Simulation summary

r2SCAN+rVV10 run on FrPdH (Cmcm) finished: cell volume per atom = 26.5 Å³/atom
r2SCAN+U run on HoMnO3 (P63cm) finished: cell volume per atom = 12.3 Å³/atom [measured: volume = 12.43 Å³/atom (diffraction)]